Crystal & Space group & experiment & Theory & Cell volume per atom [Å³/atom] \\
\hline
VTaMoNbS$_{8}$ & Pmmm & - & DFT (PBE) & 19.4 \\
CoIrGeSi & P2$_{1}$ & - & MACE-MPA-0 (machine-learned potential) & 13.1 \\
GaAl3N4 & P-43m & - & DFT (PBEsol) & 10.7 \\
Hf2ZrS6 & C2/m & - & PET-OMAD-S+D3(BJ) (machine-learned potential) & 20.3 \\
AlAg$_{12}$SiSb$_{2}$ & Fmm2 & - & PET-MAD-S 1.6 (machine-learned potential) & 18.1 \\
BeTiB & P-6m2 & - & DFT (PBE) & 9.8 \\
AlInO$_{3}$ & R3 & - & DFT (PBEsol) & 10.9 \\
neodymium oxytelluride & I4/mmm & volume = 20.75 Å³/atom (diffraction) & DFT (PBEsol) & 19.8 \\
MgHg2Zn3O6 & C2 & - & PET-MAD-S 1.6+D3(BJ) (machine-learned potential) & 13.4 \\
GaAlSiO5 & Pc & - & DFT (PBE) & 11.6 \\
Ca$_{3}$As$_{2}$O$_{8}$ & R-3m & - & PBE+D3(BJ) & 12.8 \\
CuLiO & I4/mmm & volume = 11.50 Å³/atom (diffraction) & rigid-ion Morse (force field) & 11.8 \\